Calculated properties

## W₃S₄Se₂, 2D form, uniaxial Δa/a_0 = -1.5%, with a the shortest lattice vector
GGA-PBEsol results
lattice parameter along the a axis: 3.140 Å
unit-cell edge length b: 16.59 Å
⟨d_NN⟩: 2.420 Å
z_max − z_min of the atomic positions: 3.317 Å
shortest center-to-vertex distance in the W coordination polyhedron: 2.391 Å
distance from tungsten to the furthest atom in its first coordination sphere: 2.530 Å

## strontium aluminum silicide (SrAl₂Si₂) in #164, +2% uniaxial strain parallel to [0001]
GGA-PBEsol results
lattice parameter along the a axis: 4.164 Å
unit-cell parameter c: 7.475 Å
ρ: 2.926 g/cm^3
⟨d_NN⟩: 2.648 Å
shortest center-to-vertex distance in the Al coordination polyhedron: 2.519 Å
distance from aluminum to the furthest atom in its first coordination sphere: 2.602 Å
experiment: unstrained SrAl2Si2 (trigonal CaAl2Si2-type, P-3m1): a = 4.19, c = 7.429 Å (powder XRD)